Calculated properties

ordered AlTe₀.₂₅Se₀.₅S₀.₂₅ (No. 156), uniaxial strain ∥ [1-100]: -1.6%
functional: DFT-LDA
remark: doubtful: the gap is so narrow that the bands may be inverted
hole effective mass (harmonic mean over directions): 0.298 mₑ

Mn₃Sn (No. 194), +1.6% (0001) biaxial strain
functional: PET-OMat-S (machine-learned potential)
E_strain: 5.680 meV/atom
average in-plane stress (tensile positive): 3.939 GPa

ScZnTlC₂ (No. 115), 5 GPa
functional: DFT (PBE)
cell volume per atom: 16.1 Å³ per atom

SiC (P3m1)
functional: GW (G0W0@PBEsol)
theoretical energy gap: 2.59 eV
expt.: SiC (6-layer polytype, P63mc): band gap 3.02 eV (optical)

CoWP (No. 62), +2.4% (001) biaxial strain
functional: DFT (PBE)
lattice parameter a: 5.929 Å
cell length b: 3.849 Å
c lattice constant: 6.631 Å
volumetric mass density: 12.02 g cm⁻³
⟨d_NN⟩: 2.256 Å
shortest Co nearest-neighbour distance: 2.200 Å

W₂MoReS₈ (No. 156)
functional: r2SCAN+D3(BJ)
heat of formation: -0.87 eV/atom

Mg₂CdCaSe₄ (No. 8)
functional: SevenNet-0 (machine-learned potential)
minimum optical phonon frequency ω_min at the Γ point (imaginary modes negative): 46.49 cm-1

Al₃PAs₂ (No. 44)
functional: DFT-LDA
hole effective mass (harmonic mean over directions): 0.274 mₑ
VRH shear modulus G: 44.95 GPa
Young's modulus E in the Hill approximation: 113.3 GPa
ν_H: 0.261
Vickers hardness H_V from an empirical formula: 6.787 GPa